First-principles data

Task: estimate the r2SCAN meta-GGA result for SrCa2PbTe3Se (No. 6).
Answer: theoretical density 5.261 g cm⁻³, average nearest-neighbor distance 3.119 Å, cell parameter a 7.833 Å, length of lattice vector b 4.535 Å, unit-cell edge length c 7.872 Å and lattice parameter β (conventional cell) 109.2 degrees

Task: estimate the r2SCAN meta-GGA result for NiSbSe (No. 31).
Answer: EPC constant λ 0.376 and electron mean free path at 300 K 6.651 nm

Task: estimate the r2SCAN meta-GGA result for NaInH4 (No. 63).
Answer: ε(0) 7.6

Q: What does rigid-ion Morse (force field) give for BaSrMg3O5 (Imm2)?
A: The bulk modulus B is 97 GPa.

Task: estimate the r2SCAN meta-GGA result for Hf2Pt3 (I4/mmm).
Answer: volume 17.6 A^3/atom

Task: estimate the AM05 result for LaY2NC2 (No. 164) (+2% biaxial strain parallel to (0001)).
Answer: theoretical energy gap 0.00 eV

Task: estimate the HSE06 hybrid DFT result for Ir4S3OCl4 (No. 156).
Answer: theoretical E_g^dir 2.492 eV

Q: What does DFT (PBEsol) give for Ca3Cd2Sb4 (C2/m)?
A: The enthalpy of formation is -0.68 eV/atom.

Q: What does HSE12 give for Ca2TaO4 (No. 139) (pressurized to 2 GPa) (remark: without LO-TO splitting)?
A: The highest phonon wavenumber at q = 0 (without LO–TO splitting) is 710 cm^-1.

Task: estimate the r2SCAN meta-GGA result for W2Nb2Si7Ge (No. 107).
Answer: theoretical density 8.033 g cm⁻³, average nearest-neighbor distance 2.631 Å, cell parameter a 4.596 Å, unit-cell edge length c 16.11 Å and average distance from the Nb site to its 10 nearest neighbors 2.690 Å

Task: estimate the DFT (PBEsol) result for AlRh2Ni (No. 123).
Answer: theoretical density 9.633 g cm⁻³, average nearest-neighbor distance 2.538 Å and average distance from Rh to its 12 nearest neighbors 2.653 Å

Q: What does OFR2 give for MgAu4Sn (No. 216)?
A: The enthalpy of formation is -0.11 eV/atom.

Q: What does DFT (PBEsol) give for Li3NbSe3Te (No. 160)?
A: The ε(0) is 4.7.

Q: What does r2SCAN meta-GGA give for Ta8Pd (No. 139) (pressurized to 3 GPa)?
A: The volume is 17.4 A^3/atom.

Q: What does rVV10 give for Bi2STeSe (No. 10)?
A: The shear modulus (VRH average) is 19.95 GPa, the E_Hill is 50.44 GPa and the ν_VRH is 0.264.

Task: estimate the r2SCAN+D3(BJ) result for CaIn2O4 (No. 227).
Answer: ε(0) 9.2

Task: estimate the r2SCAN+rVV10 result for RhNi2Zn3 (P4/mmm).
Answer: density of states within about 0.2 eV of the Fermi energy 0.338 states/eV per atom

Q: What does HSE06 hybrid DFT give for Rb4HCl2Br (No. 10) (under uniaxial strain of +1% in the [100] direction)?
A: The maximum distance from Cl to its first-shell neighbors is 3.409 Å and the mean ε_trans is -0.291 %.

Task: estimate the DFT (PBEsol) result for Ta10SiGe (No. 12).
Answer: volume 17.0 A^3/atom

When Cu3Sn (Cmcm) is measured, the volume is 14.29 Å³/atom (293 K, diffraction).
Task: estimate the DFT (PBEsol) result for Cu3Sn (P63/mmc).
Answer: volume 13.8 A^3/atom

Task: estimate the DFT-LDA result for CsRbHfBr6 (No. 82) (remark: doubtful).
Answer: conduction-band effective mass 1.32 m_e

Q: What does r2SCAN+rVV10+SOC give for hexagonal WSi2 (P6222) (+0.5% uniaxial strain along [1-100])?
A: The strain energy is 0.424 meV per atom and the σ (uniaxial, tension positive) is 2.037 GPa.

Q: What does HSE06 hybrid DFT give for AuCu (No. 187)?
A: The theoretical energy gap is 0.00 eV.

As measured, ZnSiO3 (C2/c) at ambient pressure has a volume of 11.05 Å³/atom (diffraction).
Q: What does BEEF-vdW give for ZnSiO3 ilmenite (pressurized to 5 GPa)?
A: The volume is 9.2 A^3/atom.

Q: What does DFT (PBEsol) give for LiSrZnF6 (P312)?
A: The volume is 13.3 A^3/atom.

Q: What does DFT (PBEsol) give for Sc2CdO4 (No. 160)?
A: The ε(0) is 20.5.

Task: estimate the MACE-MPA-0 (machine-learned potential) result for BaPdTe2O6 (No. 15).
Answer: volume 18.8 A^3/atom

Task: estimate the r2SCAN+D3(BJ) result for hcp Ar (No. 194) (pressurized to 2 GPa) (remark: doubtful: two programs disagree under rVV10; without LO-TO splitting).
Answer: highest phonon wavenumber at q = 0 (without LO–TO splitting) 132 cm^-1

Task: estimate the r2SCAN+D3(BJ) result for LaHCl2 (No. 160).
Answer: volume 22.7 A^3/atom

Q: What does SevenNet-l3i5 (machine-learned potential) give for Sn3CdSSe3 (No. 160) (remark: without LO-TO splitting)?
A: The highest phonon wavenumber at q = 0 (without LO–TO splitting) is 186 cm^-1.

Q: What does r2SCAN+rVV10 give for Pt2Si2S5O (No. 8)?
A: The volume is 19.5 A^3/atom.

Q: What does PET-OMat-S+D3(BJ) (machine-learned potential) give for NbRuSb half-Heusler?
A: The enthalpy of formation is -0.38 eV/atom.